Computed values

Compound	Space group	Case	Theory	Remark	Result	experimental value
HfTa₅C₆	P3̄m1, no. 164	-	PET-OMAD-S (machine-learned potential)	-	formation energy -0.76 eV per atom	-
LaSnAlTiO₆	F4̄3m, no. 216	-	SCAN	-	volume 11.4 Å³ per atom	-
Al₃B₃N₄P₂	Amm2, no. 38	-	PET-OMat-S (machine-learned potential)	doubtful: it includes the strain energy of another functional's geometry	formation energy -0.50 eV per atom	-
SrAg₄BaO₄	C2, no. 5	-	MACE-MPA-0 (machine-learned potential)	-	lowest optical phonon at the zone centre (negative if imaginary) 30.87 cm⁻¹	-
rock salt PbSe	-	ε_biax = -1% in the (001) plane	PBE+rVV10L	-	lowest optical phonon at the zone centre (negative if imaginary) 43.94 cm⁻¹	-
LaPb₂NbO₆	Pmm2, no. 25	-	PBEsol	-	volume 17.2 Å³ per atom	-
InGaSSe	-	sheet, +0.5% equibiaxial in-plane strain	PBEsol	-	ionization energy 5.86 eV	-
Hf₅TiN₆	C2/m, no. 12	-	PBEsol	-	formation energy -1.97 eV per atom	-
rhombohedral MoS₂	-	-	revPBE	-	theoretical smallest direct gap 1.750 eV	-
Pr₄Ni₇Si₆	Im3̄m, no. 229	-	PBE	-	formation energy -0.56 eV per atom	-
BaFeO₃	Pm3̄m, no. 221	FM spin arrangement	r2SCAN	-	magnetic moment 0.80 μB per atom	BaFeO3 (cubic perovskite, Pm-3m): saturation moment per atom 0.7 μB (powder, in a saturating field, magnetisation)
CsTaS₃	P6₃mc, no. 186	ε_biax = -1% in the (0001) plane	r2SCAN	-	lattice constant a 7.343 Å; lattice constant c 6.047 Å; density 4.823 g/cm³; mean distance to the nearest neighbour 2.585 Å; shortest distance from Cs to its first shell of neighbours 3.675 Å; longest distance from Cs to its first shell of neighbours 3.786 Å	-